r2SCAN+rVV10 predicts that Rb2MgHfO4 (P2/m) has a volume of 14.4 Å³/atom.

As measured, FeNbO4 (C2/m) has a volume of 12.11 Å³/atom (diffraction). r2SCAN+U gives FeNbO4 (C2/m) a volume of 11.2 Å³/atom.

r²SCAN predicts that intermetallic Ti₄Nb₉ (I4/m, tetragonal) has a volume of 17.8 Å³/atom.

r2SCAN+rVV10 predicts that the magnesium manganese silicide Mg₈Mn₂Si₅ (I4/m, tetragonal) has a volume of 20.2 Å³/atom.